Calculated properties

TiCoNiSi6 [I4mm] | r2SCAN+rVV10 | DOS within ~0.2 eV of E_F 0.313 states/eV per atom
In2Ga4Se3S3 [Cm], two-dimensional crystal, number of layers: 2 | PBE+D3(BJ) (remark: doubtful) | ionization potential (IP) 5.85 eV
Ga4TeSeS2 [Pm] | DFT-PBEsol | electron band mass 0.32 m_0
Pd2AuCu3Sn6 [R3] | DFT-PBEsol | mean atomic volume 19.5 Å3/atom
NbSTe [R3m] | DFT (LDA) (remark: doubtful: it includes the strain energy of another functional's geometry) | enthalpy of formation -0.83 eV per atom
Ga4Al3Sb7 [Cm], neutral Sb vacancy (site 4 of 7), 42-atom cell, from the pure elements | DFT (r2SCAN) (remark: doubtful: it includes the strain energy of another functional's geometry) | E_f 3.34 eV
Cu4TiS4(001) slab [I-42m], 10.7 Å thick film | PET-MAD-S 1.6 (machine-learned potential) | E_surf 0.30 J m⁻²
HgCdSTe(11-20) slab [P3m1], 8.7 Å thick film | DFT (r2SCAN) | ionization potential (IP) 5.76 eV
corundum-type In2O3, V_In^{0} center, O-rich limit, 30-atom supercell | DFT-PBE | E_f 4.46 eV
Nb2AsP [Imm2], (100) surface, 10.2 Å film | PET-OMAD-S (machine-learned potential) | E_surf 2.49 J m⁻²
ordered Mg0.5Zn0.5O [R-3m], F_i^{0} center, supercell size: 28 atoms, reference: pure elements | DFT (r2SCAN) | E_f 1.74 eV
HfZrMn4 [P63mc] | DFT-PBEsol | magnetic moment per atom 0.29 μB/atom
Ge7C [P3m1], Bi_Ge center (site 2 of 7), x_Bi = 14.3% | SCAN | DOS within ~0.4 eV of E_F 0.260 states/eV per atom
HfMoN2 [P-6m2], Hf_Mo^{0} center, periodic cell with 36 atoms | DFT (r2SCAN) | DOS within ~0.4 eV of E_F 0.431 states/eV per atom
In2GaP3(010) slab [Imm2], 12.1 Å thick film | WC (remark: doubtful: it includes the strain energy of another functional's geometry) | E_surf 0.76 J m⁻²
Mo2SSeTe2 [Cm], V_Te^{0} center (site 4 of 4), periodic cell with 24 atoms | DFT (r2SCAN) (remark: doubtful) | total spin magnetic moment of the cell 0.125 μB | largest atomic spin magnetic moment 0.486 μB
Na2TaNbO6 [P4/m] | DFT-PBE | bulk modulus B 141 GPa
CuAlTe2(110) slab [I-42d], 4.2 Å thick film | PBE+D3(BJ) (remark: doubtful: it includes the strain energy of another functional's geometry) | E_surf 0.49 J m⁻²
InGa2Al2As5 [Cm], (010) surface, 4.1 Å film | DFT-PBE | EA 3.62 eV
GeSiO4 [P-421m], neutral O interstitial, 24-atom cell, from the pure elements | DFT-PBE (remark: doubtful: it includes the strain energy of another functional's geometry) | E_f 4.48 eV
NbWReS6, neutral S vacancy (next to 2 Nb and 1 W) in a sheet, 27-atom cell, from the pure elements | SevenNet-l3i5 (machine-learned potential) | E_f 2.01 eV
TaP [P-6m2], Te_P center, 5.56% Te-doped, under -1.2% (0001) epitaxial strain | DFT-PBEsol (remark: doubtful: the k-mesh, or the interpolation on it, may be too coarse) | DOS within ~0.4 eV of E_F 0.168 states/eV per atom
NaYAsBr(11-20) slab [R3m], 4.1 Å thick film | DFT (LDA) | EA 3.09 eV
Cs2YAgF6(110) slab [Fm-3m], 6.6 Å thick film | rev-vdW-DF2 | EA 3.38 eV
WSSe [P-3m1], two-dimensional crystal, number of layers: 3 | PBE+D3(BJ) | theoretical E_g (direct) 1.736 eV; vs experiment: WSSe (alloy, P63/mmc): optical gap 1.77 eV (1 layer, micro-photoluminescence peak)
ZrSSe [P-3m1], two-dimensional crystal, number of layers: 4 | PBE0@PBE | theoretical E_g (direct) 2.978 eV
Na2Cu4S3 [C2/m], neutral Cu-on-Na antisite (13-fold site), 36-atom cell | DFT-PBEsol (remark: doubtful: it relaxed to a cell whose proportions differ from the given one's by over 8%) | theoretical energy separation between the highest filled and lowest empty states 0.000 eV
AuAg5 [P-3m1], neutral Ag vacancy (site 2 of 3), 24-atom cell | DFT-PBEsol | mean radial displacement of the defect's first coordination shell (positive outward) -0.014 Å | largest atomic shift in the host crystal 0.031 Å
W2MoNbS8 [P-6m2], Fe substituting for W, 1 in 6 | PBE+D3(BJ) | substitution energy 2.73 eV
CsCl-type TiRu, W_Ti center, 1 in every 16 substituted | DFT (r2SCAN) | cell parameter a 3.071 Å | ⟨d⟩ from the doped site to its 8 NNs 2.652 Å | per-atom volume change ΔV/V_0 0.086 %
LiInSe2 [Pna21], (010) surface, 8.6 Å film | r2SCAN+rVV10 | ionization potential (IP) 6.30 eV
SrTe, (110) film, about 9 Å thick | hybrid DFT (HSE06) | theoretical band gap 2.47 eV